Simulation summary

r²SCAN+D3(BJ)-ATM gives YInAlGaO6 (R3) (-0.5% biaxial strain in the (0001) plane) a volume of 10.5 Å³/atom. PBE+D4 gives Au2NaClBr2 (P3m1, No. 156) (at 1 GPa) a volume of 22.8 Å³/atom. SevenNet-0 (machine-learned potential) gives SnO2 (I4/m, No. 87) a volume of 15.7 Å³/atom. Experiment gives SnO2 (P42/mnm) a volume of 11.92 Å³/atom (diffraction). RPBE gives BaFe2HfO6 (R32, No. 155) a density of states within about 0.2 eV of the Fermi level of 0.479 states/eV per atom, a spin polarisation near the Fermi level of -53.02 % and a largest spin moment on one atom of 2.746 μB. PBEsol predicts that a sheet of PbSe (-1.2% biaxial strain in its plane) has an ionization energy of 4.27 eV. SevenNet-l3i5 (machine-learned potential) gives La3Mg (Pm-3m, No. 221) a volume of 33.7 Å³/atom. PBEsol predicts that FeCSe3 (R-3c) has a net magnetic moment of 0.30 μB/atom. PBE predicts that Ge3Si3N8 (R-3m, No. 166) has a calculated smallest direct gap of 1.623 eV. PBE predicts that PbSi3C2Ge2 (Cmm2, No. 35) (-3% uniaxial strain along [001]) has a volume of 17.1 Å³/atom. LDA gives ZrTiSiGe (Pm) a lattice constant a of 5.151 Å, a lattice constant b of 3.713 Å, a lattice constant c of 6.742 Å, a density of 6.177 g/cm³, a mean distance to the nearest neighbour of 2.556 Å and a β of the conventional cell of 90.91 °. WC predicts that AgCuPdAl (F-43m, No. 216) (on the lattice of AgCuPdSn) has a density of states within about 0.2 eV of the Fermi level of 0.356 states/eV per atom and a mean Fermi velocity of 10.31 10⁵ m/s. PET-MAD-S 1.6 (machine-learned potential) gives TaMo (Cmmm, No. 65) (+1.2% shear strain between [100] and [010]) (remark: without LO-TO splitting) a highest zone-center phonon frequency of 187 cm-1. WC predicts that FeCl2 (C2/m, No. 12) (+1.5% uniaxial strain along [010], other dimensions held) (remark: not the ground state) has a net magnetic moment of 0.00 μB/atom. In the lab, unstrained FeCl2 (R-3m) shows a saturation moment per atom of 1.467 μB (single crystal, in a saturating field, 4.2 K, saturation magnetisation above the metamagnetic transition). PET-OMat-S (machine-learned potential) predicts that NiPdSi2 (Pmn21, No. 31) has a bulk modulus of 150 GPa. rVV10 predicts that W7Ta (P-4m2, No. 115) has a volume of 17.0 Å³/atom. EAM (force field) predicts that PtCuAl3 (P3m1) (remark: doubtful: it relaxed to a cell whose proportions differ from the given one's by over 8%) has a shear modulus (Hill average) of 12.62 GPa, a Young's modulus (Hill average) of 36.11 GPa, an elastic constant C11 of 108.7 GPa, an elastic constant C12 of 99.81 GPa, an elastic constant C13 of 59.97 GPa and an elastic constant C33 of 129.9 GPa.